Computed values

| crystal | space group | system | theory | result | experiment |
|---|---|---|---|---|---|
| WMoS₂Te₂ | Pm, #6 | point defect P_Te (site 2 of 4), sublattice concentration 1/8 | HSE06 | calculated largest spacing between adjacent energy levels near the Fermi level 0.369 eV; calculated energy gap between occupied and unoccupied states 0.000 eV | - |
| Mg2SnSiN4 | P2221 | - | TM | calculated largest spacing between adjacent energy levels near the Fermi level 2.121 eV; calculated energy gap between occupied and unoccupied states 2.121 eV | - |
| Ga₃Al₅As₄Sb₄ | R3m, #160 | - | HISS | calculated largest spacing between adjacent energy levels near the Fermi level 0.820 eV; calculated energy gap between occupied and unoccupied states 0.820 eV | - |
| tetragonal AgInS₂ | - | point defect Na_Ag, dopant: Na, 10% | SCAN0 | calculated largest spacing between adjacent energy levels near the Fermi level 2.596 eV; calculated energy gap between occupied and unoccupied states 2.596 eV | undoped AgInS2 (chalcopyrite, I-42d): band gap 1.9 eV |
| ordered Sn₀.₅Ge₀.₅Te | Cm, #8 | point defect In_Sn (site 3 of 4), sublattice concentration 1/12 | HSE06 | calculated largest spacing between adjacent energy levels near the Fermi level 0.244 eV; calculated energy gap between occupied and unoccupied states 0.000 eV | - |
| Zn₂BiSbO₆ | R3̄, #148 | point defect V_Zn⁰, simulation box of 40 atoms | LDA | calculated largest spacing between adjacent energy levels near the Fermi level 2.208 eV; calculated energy gap between occupied and unoccupied states 0.000 eV | - |
| WMo₂S₃Se₃ | P3m1, #156 | point defect V_Se⁰ (site 2 of 3), simulation box of 36 atoms | r²SCAN+D3(BJ) | calculated largest spacing between adjacent energy levels near the Fermi level 0.308 eV; calculated energy gap between occupied and unoccupied states 0.308 eV | - |
| GeBi₄Se₇ | P3̄m1, #164 | point defect Pb_Bi (site 2 of 2), sublattice concentration 1/12 | HSE06 | calculated largest spacing between adjacent energy levels near the Fermi level 0.472 eV; calculated energy gap between occupied and unoccupied states 0.000 eV | - |
| copper zinc iodide (Cu₂ZnI₄) | I4̄2m, #121 | point defect V_I⁰, simulation box of 35 atoms | HISS | calculated largest spacing between adjacent energy levels near the Fermi level 1.596 eV; calculated energy gap between occupied and unoccupied states 1.596 eV; net spin magnetization integrated over the cell 1 μ_B; maximum local spin moment 0.371 μ_B | Cu2ZnI4 (I-42m): band gap 3.1 eV (film, optical absorption) |
| alpha-K₃NiO₂ | - | point defect Co_Ni, sublattice concentration 1/4 | r²SCANh | calculated largest spacing between adjacent energy levels near the Fermi level 2.238 eV; calculated energy gap between occupied and unoccupied states 2.238 eV; net spin magnetization integrated over the cell 5 μ_B; maximum local spin moment 1.904 μ_B | - |
| ordered Mg₀.₅Cd₀.₅Se | Cm, #8 | point defect Te_Se (site 5 of 6), sublattice concentration 1/18 | HSE06 | calculated largest spacing between adjacent energy levels near the Fermi level 2.396 eV; calculated energy gap between occupied and unoccupied states 2.396 eV | - |
| indium gallium aluminum phosphide (InGa₄Al₃P₈) | P4̄m2, #115 | - | HSE06 | calculated largest spacing between adjacent energy levels near the Fermi level 2.136 eV; calculated energy gap between occupied and unoccupied states 2.136 eV | - |